1. Ba₂PdAu (P2₁/m), Au-197 Mossbauer data: r2SCAN Au Mössbauer ΔEQ 2.05 mm/s, Vzz(Au) 19.0 ×10²¹ V/m², ηQ(Au) 0.33
2. Pr₂Ti₂O₅S₂ (I4/mmm): r²SCAN + spin-orbit coupling (remark: The undoped crystal's own electrons and holes change the coefficient by 10 μV/K or more up to 10¹⁸ per cm³ at 900 K, and the second set's often at heavier doping and lower temperature too. Those values hang on the gap, and on giving electrons and holes the same relaxation time. r2SCAN usually makes a gap too narrow. In the DFT code and without spin-orbit coupling, HSE06 gives these bands a gap of 2.05 eV) Sa (undoped, 600 K) 17 μV K⁻¹
3. TiCrCo (Imma): r²SCAN + spin-orbit coupling μ_orb of Cr (spins ∥ [−0.94 1 0]) -0.008 μB, μ_orb of Co (spins ∥ [−0.94 1 0]) 0.037 μB
4. HoNiSb (F-43m): revTPSS mean atomic volume 20 Å3/atom [expt.: volume = 20.74 Å³/atom (diffraction)]
5. silicon diselenide (010)/PZT 50/50 (110) [perovskite (100)] stack: r²SCAN+rVV10 with HSE06 band edges conduction band discontinuity ΔEc (positive if higher in SiSe₂) -1.55 eV
6. CaLaIr₄Ga₄ (P4/mmm): r2SCAN Vzz(Ir) 19.1 ×10²¹ V/m², ηQ(Ir) 0.02, Ir quadrupolar coupling magnitude 378 MHz, highest Ir NQR frequency 189 MHz
7. CrSO4·3H2O (Cc): r²SCAN+U rms displacement of Cr along the a axis at 298 K 0.106 angstrom, b-axis RMS displacement of Cr at 298 K 0.121 angstrom, root-mean-square displacement of chromium along the c axis at 298 K 0.098 angstrom, rms displacement of H along the a axis at 298 K 0.180 angstrom, b-axis RMS displacement of H at 298 K 0.199 angstrom, root-mean-square displacement of hydrogen along the c axis at 298 K 0.163 angstrom
8. Sr₂AgIrO₆ (P-1): r2SCAN ηQ(Ag) 0.37, Vzz(Ir) -12.4 ×10²¹ V/m², ηQ(Ir) 0.56, Ir quadrupolar coupling magnitude 244 MHz, highest Ir NQR frequency 128 MHz
9. La₄SiO₈ (Pnma), Cr incorporated on the La sublattice (Cr_La), 4c site at fractional coordinates (0.01, 0.25, 0.01), growth optimized for forming this defect: r²SCAN with HSE06 band edges formation energy at the VBM for charge state +2 -1.41 eV, formation energy at the VBM for charge state +1 0.46 eV
10. Rb₄AuSb (C2/c): r2SCAN Vzz(Au) -20.1 ×10²¹ V/m², ηQ(Au) 0.07, Au quadrupolar coupling magnitude 266 MHz, highest Au NQR frequency 133 MHz
11. Sr₂PdIrO₆ (C2/m): r²SCAN + spin-orbit coupling magnetic anisotropy constant K 2.48 MJ/m³, E_MCA 2.1 meV per magnetic atom
12. V₂FeNi₆ (C2/m): r²SCAN + spin-orbit coupling magnetic anisotropy constant K 0.20 MJ/m³, E_MCA 0.042 meV per magnetic atom, anisotropy field 2.1 T, hardness parameter κ 2.05, theoretical maximum energy product 12 kJ/m³
13. Sr₃Ni₂Rh₇ (R-3m): r²SCAN + spin-orbit coupling orbital contribution to the Ni magnetic moment with spins oriented along the a axis 0.048 μB
14. Y2RhAu (P4/mmm), 197Au Mössbauer spectrum: r2SCAN Au Mössbauer ΔEQ -0.07 mm/s
15. YMn₂Si₂C (P4/mmm): r²SCAN + spin-orbit coupling Mn orbital magnetic moment (spin quantization axis along [110]) 0.015 μB, orbital moment μL of Mn for spins parallel to the c axis 0.007 μB
16. La₅Au₂Sb (I4/mcm): r2SCAN Vzz(Au) 7.38 ×10²¹ V/m², ηQ(Au) 0.56, Au quadrupolar coupling magnitude 97.6 MHz, highest Au NQR frequency 51.3 MHz